Simulation summary

rVV10 gives Ni2ZrSi2 (I4/mmm) (-1% biaxial strain parallel to (001)) a near-Fermi-level density of states (DOS, window half-width ≈ 0.2 eV) of 0.613 states/eV per atom. PBEsol gives Ga5IrFe4 (P4/mmm) a near-Fermi-level density of states (DOS, window half-width ≈ 0.2 eV) of 0.898 states/eV per atom, an electron spin polarization in an energy window around EF of -65.64 % and a largest single-site spin moment (m_max) of 0.835 μ_B. r²SCAN gives Co2LiSbSe4 (I-42m) (-1.5% biaxial strain in (001), no Poisson relaxation) a near-Fermi-level density of states (DOS, window half-width ≈ 0.2 eV) of 0.783 states/eV per atom, a ΔE vs. the undeformed cell of 3.551 meV atom⁻¹ and a half-trace of the in-plane stress tensor (compression negative) of -1.744 GPa. LDA predicts that Fe2CoPd (P-6m2) has a near-Fermi-level density of states (DOS, window half-width ≈ 0.2 eV) of 1.177 states/eV per atom, a mean Fermi velocity ⟨vF⟩ of 2.321 10⁵ m/s, an electron spin polarization in an energy window around EF of -55.61 % and a largest single-site spin moment (m_max) of 2.546 μ_B. r²SCAN gives Zn7Ni (Fm-3m) (-3.6% biaxial strain in (111), no Poisson relaxation) a near-Fermi-level density of states (DOS, window half-width ≈ 0.2 eV) of 0.229 states/eV per atom, a ΔE vs. the undeformed cell of 34.78 meV atom⁻¹ and a half-trace of the in-plane stress tensor (compression negative) of -12.47 GPa. r²SCAN+rVV10 predicts that HfPdCo (I4mm) has a near-Fermi-level density of states (DOS, window half-width ≈ 0.2 eV) of 0.589 states/eV per atom, a mean Fermi velocity ⟨vF⟩ of 3.131 10⁵ m/s, an electron spin polarization in an energy window around EF of -13.73 % and a largest single-site spin moment (m_max) of 1.594 μ_B. HSE06 gives Mn6CAs2 (P-31m) (at a pressure of 10 GPa) a near-Fermi-level density of states (DOS, window half-width ≈ 0.2 eV) of 0.333 states/eV per atom, an electron spin polarization in an energy window around EF of -24.51 % and a largest single-site spin moment (m_max) of 3.582 μ_B. When Cu2UP2 (P-3m1) is measured, the ordered moment is 2 μB (for U). r²SCAN gives Cu2UP2 (P-3m1) a near-Fermi-level density of states (DOS, window half-width ≈ 0.2 eV) of 0.335 states/eV per atom, an electron spin polarization in an energy window around EF of 94.94 % and a largest single-site spin moment (m_max) of 2.053 μ_B. r²SCAN predicts that SnCo (C2/m) has a near-Fermi-level density of states (DOS, window half-width ≈ 0.2 eV) of 0.692 states/eV per atom. LDA predicts that InTi2Hf2 (Pmmm) (+2% biaxial strain parallel to (001)) has a near-Fermi-level density of states (DOS, window half-width ≈ 0.2 eV) of 1.105 states/eV per atom. HSE03+SOC gives SnSTe (P3m1) a near-Fermi-level density of states (DOS, window half-width ≈ 0.2 eV) of 0.177 states/eV per atom and a mean Fermi velocity ⟨vF⟩ of 3.953 10⁵ m/s. vdW-DF-C09 gives BaNiPb3 (I4mm) (on the lattice of BaPdPb3) a near-Fermi-level density of states (DOS, window half-width ≈ 0.2 eV) of 0.401 states/eV per atom.